DFT results

Crystal, Space group, Case, Theory, Result, measured
Hf3AlC, Cmcm, -, DFT (r2SCAN), unit cell dimension a 3.341 Å; lattice parameter b 11.46 Å; c-axis length 8.991 Å, -
tetragonal zircon BiO4V, I41/amd, "substitutional Al on the vanadium site (Al_V), 1 in 6", DFT (r2SCAN), unit cell dimension a 7.216 Å; c-axis length 6.482 Å; mean distance between the dopant and its 4 nearest neighbours 1.785 Å; volumetric strain based on volume per atom -2.128 %, -
CCoPtY2, P4/mmm, "substitutional Zn on the Co site (ZnCo), 1 in 6", DFT (r2SCAN), unit cell dimension a 4.956 Å; c-axis length 3.600 Å; mean distance between the dopant and its 2 nearest neighbours 1.886 Å; volumetric strain based on volume per atom 1.024 %, -
AgZnInTe3, Cm, -, hybrid DFT (HSE06), unit cell dimension a 14.93 Å; lattice parameter b 4.489 Å; c-axis length 6.412 Å; theoretical density 5.740 g cm⁻³; avg. NN distance r_NN 2.697 Å; conventional unit cell angle β 115.4 °, -
Ag2O7S2, P-1, "substitutional Au on the Ag site (AuAg) (5-fold site), 1 in 8", DFT-PBEsol, unit cell dimension a 6.655 Å; lattice parameter b 7.178 Å; c-axis length 7.195 Å; mean distance between the dopant and its 5 nearest neighbours 2.552 Å; volumetric strain based on volume per atom 3.828 %, -
Cd5Hg3Te8, Cm, "substitutional Cu on the Hg site (CuHg) (site 1 of 3), 1 in 6", DFT (r2SCAN), unit cell dimension a 30.28 Å; lattice parameter b 4.588 Å; c-axis length 7.984 Å; mean distance between the dopant and its 4 nearest neighbours 2.601 Å; volumetric strain based on volume per atom -2.354 %, -
NbRh, P4/mmm, "W substituting for Nb, 6.25% W", DFT (r2SCAN), unit cell dimension a 2.846 Å; c-axis length 3.849 Å; mean distance between the dopant and its 12 nearest neighbours 2.762 Å; volumetric strain based on volume per atom -0.337 %, -
BaGa6Ir, P4/mmm, "substitutional La on the Ba site (LaBa), 1 in 4", DFT (r2SCAN), unit cell dimension a 4.377 Å; c-axis length 8.230 Å; mean distance between the dopant and its 16 nearest neighbours 3.410 Å; volumetric strain based on volume per atom -1.623 %, -
F4SrZn, C2/c, "substitutional K on the Sr site (KSr), 1 in 4", DFT-PBEsol, unit cell dimension a 7.816 Å; lattice parameter b 11.54 Å; c-axis length 5.531 Å; mean distance between the dopant and its 8 nearest neighbours 2.646 Å; volumetric strain based on volume per atom 2.015 %, -
GaMn, R-3m, "substitutional Cu on the Mn site (CuMn) (site 1 of 3), 1 in 13", DFT-PBEsol, unit cell dimension a 12.46 Å; c-axis length 7.636 Å; mean distance between the dopant and its 12 nearest neighbours 2.541 Å; volumetric strain based on volume per atom 2.399 %, -
ClLuO4W, P-1, -, DFT-PBEsol, unit cell dimension a 6.030 Å; lattice parameter b 6.699 Å; c-axis length 6.731 Å, "a = 5.929, c = 6.844 Å (single crystal, single-crystal X-ray diffraction, on the paper's own axes)"
Ge7SSe5Te, Cm, -, DFT-PBEsol, unit cell dimension a 6.808 Å; lattice parameter b 3.939 Å; c-axis length 23.12 Å, -
VAu3, P4/nmm, -, DFT (r2SCAN), unit cell dimension a 3.124 Å; c-axis length 13.57 Å; theoretical density 16.09 g cm⁻³; avg. NN distance r_NN 2.743 Å; shortest interatomic distance 2.517 Å, -
1T-Se2Ti, -, -, r²SCAN+D3(BJ), unit cell dimension a 3.533 Å; c-axis length 6.045 Å, "a = 3.536, c = 6.021 Å (powder X-ray diffraction)"
TeTi2, I4/mmm, "substitutional Hf on the Ti site (HfTi), 1 in 18", DFT (r2SCAN), unit cell dimension a 3.546 Å; c-axis length 8.812 Å; mean distance between the dopant and its 10 nearest neighbours 2.940 Å; volumetric strain based on volume per atom 1.189 %, -
AlCo2Fe, Fm-3m, "substitutional Ag on the Co site (AgCo), 6.25% Ag", DFT (r2SCAN), unit cell dimension a 5.715 Å; mean distance between the dopant and its 8 nearest neighbours 2.575 Å; volumetric strain based on volume per atom 3.022 %, -
Ti2AlO, P63/mmc, -, DFT (r2SCAN), unit cell dimension a 2.896 Å; c-axis length 14.15 Å, -
ClNb4S12Se11Sn8, P3m1, -, r²SCAN+D3(BJ), unit cell dimension a 7.300 Å; c-axis length 18.22 Å, -
Al2CNb3, P4132, "substitutional Zn on the Al site (ZnAl), 12.5% Zn", DFT (r2SCAN), unit cell dimension a 7.089 Å; mean distance between the dopant and its 12 nearest neighbours 2.873 Å; volumetric strain based on volume per atom -0.254 %, -
c-In2O3, -, "substitutional Sr on the In site (SrIn) (site 2 of 2), 1 in 16", DFT-PBEsol, unit cell dimension a 10.23 Å; mean distance between the dopant and its 6 nearest neighbours 2.408 Å; volumetric strain based on volume per atom 2.021 %, -
Fe3MnNi8Pt4, Pmm2, "substitutional Au on the Pt site (AuPt) (site 2 of 4), 12.5% Au", DFT-PBEsol, unit cell dimension a 3.648 Å; lattice parameter b 3.642 Å; c-axis length 14.55 Å; mean distance between the dopant and its 12 nearest neighbours 2.630 Å; volumetric strain based on volume per atom 0.543 %, -
CrB-type BTa, -, "substitutional Cl on the B site (ClB), 7.14% Cl", DFT (r2SCAN), unit cell dimension a 3.294 Å; lattice parameter b 8.900 Å; c-axis length 3.183 Å; mean distance between the dopant and its 2 nearest neighbours 2.290 Å; volumetric strain based on volume per atom 3.643 %, -
K3Cu3As2, R-3m, -, DFT (r2SCAN), unit cell dimension a 5.739 Å; c-axis length 20.55 Å, -
Ga7InP8, R3m, "substitutional S on the P site (SP) (site 3 of 8), 1 in 24", DFT (r2SCAN), unit cell dimension a 3.905 Å; c-axis length 76.28 Å; mean distance between the dopant and its 4 nearest neighbours 2.458 Å; volumetric strain based on volume per atom 0.355 %, -